crystal & space group & system & method & remark & highest optical phonon frequency at Γ [cm-1] & measured \\
\hline
rhombohedral ordered Sn$_{0.2}$Si$_{0.8}$C & R3m, rhombohedral & at 9 GPa & GFN1-xTB (tight binding) & without LO-TO splitting & 929 & - \\
tetragonal CdSnO$_{2}$ & P4mm, tetragonal & - & rev-vdW-DF2 & without LO-TO splitting & 468 & - \\
IrAuGe2 & Pmn21 & - & PET-OMat-S (machine-learned potential) & without LO-TO splitting & 230 & - \\
tetragonal MoPdGe & P4/nmm, tetragonal & - & PET-MAD-S 1.6 (machine-learned potential) & without LO-TO splitting & 235 & - \\
orthorhombic MgHg$_{2}$O$_{3}$ & Cmc2$_{1}$, orthorhombic & - & PBEsol & without LO-TO splitting & 557 & - \\
SiO2 & Fd-3m & -1.2% uniaxial strain along [111] & PET-OMAD-S+D3(BJ) (machine-learned potential) & without LO-TO splitting & 1201 & unstrained SiO2 (rutile (stishovite), P42/mnm): highest zone-centre phonon = 967 cm⁻¹ (Raman scattering) \\
rhombohedral CuGaSTe & R3m, rhombohedral & uniaxially strained by +1% along [0001] & PBEsol & without LO-TO splitting & 368 & - \\
trigonal ordered Si$_{0.5}$Ge$_{0.25}$Sn$_{0.25}$ & P3m1, trigonal & uniaxially strained by -2.25% along [1$\bar{1}$00] & PET-OMAD-S (machine-learned potential) & without LO-TO splitting & 446 & - \\